According to PBE, ytterbium (Yb) (No. 229) (remark: doubtful) has a lattice constant a of 4.064 Å, a density of 8.560 g/cm³, a mean distance to the nearest neighbour of 3.520 Å and a shortest distance from Yb to another atom of 3.520 Å. In experiments on Yb (cubic close packed, Fm-3m), the density is 7.01 g/cm³ (293 K).
According to PBE, Ni4InBi (No. 187) (P = 8 GPa) has a lattice constant a of 4.306 Å, a lattice constant c of 5.249 Å, a density of 11.01 g/cm³, a mean distance to the nearest neighbour of 2.506 Å and a mean distance from the Ni site to its first shell of neighbours of 2.742 Å.
According to PBE, SnGeSi2O8 (No. 6) (P = 7.5 GPa) has a lattice constant a of 4.348 Å, a lattice constant b of 2.869 Å, a lattice constant c of 8.889 Å, a density of 5.623 g/cm³, a mean distance to the nearest neighbour of 1.831 Å and a shortest distance from Ge to its first shell of neighbours of 1.870 Å.
According to rev-vdW-DF2, SnGeSe2 (No. 36) (ε_biax = +2.4% in the (100) plane) has a lattice constant a of 5.845 Å, a lattice constant b of 6.037 Å, a lattice constant c of 12.18 Å, a density of 5.400 g/cm³, a mean distance to the nearest neighbour of 2.683 Å and a shortest distance from Se to its first shell of neighbours of 2.608 Å.
At the PBEsol level, CdZnTe2 (No. 156) (ε_biax = +0.8% in the (0001) plane) shows a lattice constant a of 4.444 Å, a lattice constant c of 14.54 Å, a density of 5.782 g/cm³, a mean distance to the nearest neighbour of 2.693 Å, a shortest distance from Zn to its first shell of neighbours of 2.630 Å and a longest distance from Zn to its first shell of neighbours of 2.688 Å.
At the r2SCAN level, Zn3SiGe2N6 (No. 12) shows a lattice constant a of 5.049 Å, a lattice constant b of 8.748 Å, a lattice constant c of 5.281 Å, a density of 6.811 g/cm³, a mean distance to the nearest neighbour of 2.011 Å and a β of the conventional cell of 108.5 °.
At the PBE level, magnesium aluminate (MgAl2O4) (No. 74) (ε_biax = +2.4% in the (010) plane) shows a lattice constant a of 5.846 Å, a lattice constant b of 5.710 Å, a lattice constant c of 8.316 Å, a density of 3.404 g/cm³, a mean distance to the nearest neighbour of 1.882 Å and a shortest distance from O to its first shell of neighbours of 1.804 Å. As measured, unstrained MgAl2O4 (spinel, Fd-3m) has a density of 3.59 g/cm³ (specific gravity).
According to PBEsol, Ti2AlS4 (No. 227) (P = 9 GPa) has a lattice constant a of 9.756 Å, a density of 3.590 g/cm³ and a mean distance to the nearest neighbour of 2.244 Å.
At the r2SCAN+rVV10 level, Ge2Sb4SeTe7 (Cm) shows a lattice constant a of 27.92 Å, a lattice constant b of 4.214 Å, a lattice constant c of 7.289 Å, a density of 6.237 g/cm³, a mean distance to the nearest neighbour of 2.943 Å and a β of the conventional cell of 94.94 °.
At the PBEsol level, elpasolite Cs2NaYBr6 shows a lattice constant a of 11.23 Å, a density of 4.024 g/cm³ and a mean distance to the nearest neighbour of 3.007 Å. Measurements on it find a = 11.301 Å (elpasolite (cubic K2NaAlF6 type), powder X-ray diffraction). Measurements on Cs2NaYBr6 (Fm-3m) find a density of 3.9 g/cm³ (Ce-doped).
At the PBEsol level, Al2Cu (No. 164) (ε_biax = +1% in the (0001) plane) shows a lattice constant a of 2.860 Å, a lattice constant c of 6.161 Å, a density of 4.470 g/cm³, a mean distance to the nearest neighbour of 2.547 Å, a shortest distance from Al to its first shell of neighbours of 2.547 Å and a longest distance from Al to its first shell of neighbours of 2.860 Å. Experimentally, unstrained Al2Cu (I4/mcm) has a density of 4.35 g/cm³.
At the PBE level, a free-standing 2D crystal of As4Se3S3 (uniaxial strain εxx = +1%, x ∥ shortest lattice vector) (remark: doubtful) shows a lattice constant a of 4.579 Å.
At the PBEsol level, Mn3Sn (No. 194) (in the ferromagnetic phase) shows a lattice constant a of 5.368 Å, a lattice constant c of 4.248 Å, a density of 8.882 g/cm³ and a mean distance to the nearest neighbour of 2.496 Å.
According to r2SCAN, molybdenum (Mo) (No. 229) (P = 3 GPa) has a lattice constant a of 3.142 Å, a density of 10.27 g/cm³, a mean distance to the nearest neighbour of 2.721 Å, a shortest distance from Mo to its first shell of neighbours of 2.721 Å, a longest distance from Mo to its first shell of neighbours of 2.721 Å and a change in volume of -1.067 %. When Mo (Im-3m) at ambient pressure is measured, the density is 10220 kg/m³ (>99% pure). When Mo (bcc, Im-3m) at ambient pressure is measured, a = 3.15 Å (298 K).
At the PBE level, PrCoAl4 (No. 51) shows a lattice constant a of 7.702 Å, a lattice constant b of 4.039 Å and a lattice constant c of 6.923 Å.
According to PBE, MoIr2Si6 (No. 164) (P = 5 GPa) has a lattice constant a of 3.788 Å, a lattice constant c of 11.07 Å, a density of 7.834 g/cm³, a mean distance to the nearest neighbour of 2.455 Å and a mean distance from the Ir site to its 8 nearest neighbours of 2.451 Å.
According to LDA, CoNi2Si6 (No. 71) has a lattice constant a of 3.760 Å, a lattice constant b of 5.322 Å, a lattice constant c of 11.26 Å, a density of 5.084 g/cm³, a mean distance to the nearest neighbour of 2.290 Å and a shortest distance from Co to its first shell of neighbours of 2.283 Å.
According to PBEsol, w-aluminum nitride has a lattice constant a of 3.115 Å, a lattice constant c of 4.989 Å, a density of 3.248 g/cm³ and a mean distance to the nearest neighbour of 1.893 Å. In experiments on it, a = 3.111 Å (wurtzite) and the density is 3.26 g/cm³ (2H).
At the PBE level, PbRuSe4 (No. 65) shows a lattice constant a of 8.886 Å, a lattice constant b of 8.967 Å, a lattice constant c of 4.064 Å, a density of 6.401 g/cm³ and a mean distance to the nearest neighbour of 2.548 Å.
According to PBEsol, HfZr3Mo2N6 (P-3m1) (-0.5% biaxial strain in the (11-20) plane) has a lattice constant a of 3.001 Å, a lattice constant c of 17.15 Å, a density of 8.996 g/cm³, a mean distance to the nearest neighbour of 2.224 Å, a shortest distance from Zr to its first shell of neighbours of 2.286 Å and a longest distance from Zr to its first shell of neighbours of 2.306 Å.
According to r2SCAN, CsW3Cl9 (No. 147) (ε_biax = -0.8% in the (0001) plane) has a lattice constant a of 9.576 Å, a lattice constant c of 8.636 Å, a density of 4.860 g/cm³, a mean distance to the nearest neighbour of 2.508 Å, a shortest distance from Cs to its first shell of neighbours of 3.464 Å and a longest distance from Cs to its first shell of neighbours of 3.470 Å.
According to PBEsol, ZrPtNi2Si4 (No. 6) (P = 8 GPa) has a lattice constant a of 4.687 Å, a lattice constant b of 3.618 Å, a lattice constant c of 6.260 Å, a density of 8.102 g/cm³ and a mean distance to the nearest neighbour of 2.346 Å.
According to LDA, Si6C5Ge (No. 156) has a lattice constant a of 3.043 Å, a lattice constant c of 17.27 Å, a density of 3.612 g/cm³ and a mean distance to the nearest neighbour of 1.920 Å.
At the LDA level, SiCO4 (No. 65) shows a lattice constant a of 5.829 Å and a density of 4.110 g/cm³.
According to PBE, Hf2NbMoN4 (P3m1) (-0.8% biaxial strain in the (0001) plane) has a lattice constant a of 2.982 Å, a lattice constant c of 11.59 Å, a density of 11.20 g/cm³, a mean distance to the nearest neighbour of 2.243 Å, a shortest distance from Hf to its first shell of neighbours of 2.261 Å and a longest distance from Hf to its first shell of neighbours of 2.271 Å.
At the PBE+U level, Cd2FeAsO6 (Cmc21) shows a lattice constant a of 9.502 Å, a lattice constant b of 11.15 Å and a lattice constant c of 5.262 Å.
According to PBE+D3(BJ), I-gold(I) bromide (No. 141) (ε_biax = +1.5% in the (001) plane) has a lattice constant a of 7.126 Å, a density of 8.011 g/cm³ and a strain normal to the (001) plane of -1.074 %. Experiment gives unstrained AuBr (I41/amd) a = 6.94, c = 9.252 Å (diffraction). Experiment gives unstrained AuBr (phase not stated) a density of 7.9 g/cm³.
According to PBE+U, CsMnV2O7 (No. 13) has a lattice constant a of 8.865 Å, a lattice constant b of 5.115 Å, a lattice constant c of 7.026 Å and a β of the conventional cell of 100.2 °.
According to PBE, C16 Zr2Ni (No. 140) (ε_biax = +1% in the (001) plane) has a lattice constant a of 6.565 Å, a lattice constant c of 5.183 Å, a density of 7.172 g/cm³, a mean distance to the nearest neighbour of 2.716 Å, a shortest distance from Zr to its first shell of neighbours of 2.779 Å and a longest distance from Zr to its first shell of neighbours of 3.477 Å. Experimentally, unstrained Zr2Ni (I4/mcm) has a density of 7.234 g/cm³ (single crystal, 293 K). Experimentally, unstrained Zr2Ni (I4/mcm) has a = 6.509, c = 5.259 Å (303 K, powder XRD).
At the PBE level, CoPt3Ge4 (No. 6) shows a lattice constant a of 5.609 Å, a lattice constant b of 3.681 Å, a lattice constant c of 6.160 Å, a density of 12.20 g/cm³, a mean distance to the nearest neighbour of 2.454 Å and a β of the conventional cell of 90.17 °.
According to PBEsol, LiScAs2O7 (No. 5) has a lattice constant a of 6.766 Å, a lattice constant b of 8.588 Å, a lattice constant c of 4.881 Å, a density of 3.785 g/cm³, a mean distance to the nearest neighbour of 1.763 Å and a β of the conventional cell of 103.9 °. In the lab, LiScAs2O7 (C2) shows a = 6.79, b = 8.532, c = 4.845 Å (single crystal, 293 K, single-crystal X-ray diffraction, on the paper's own axes).
At the PBE+U level, Mg3MnCr8O16 (No. 8) shows a lattice constant a of 10.39 Å, a lattice constant b of 6.023 Å, a lattice constant c of 10.39 Å and a β of the conventional cell of 109.1 °.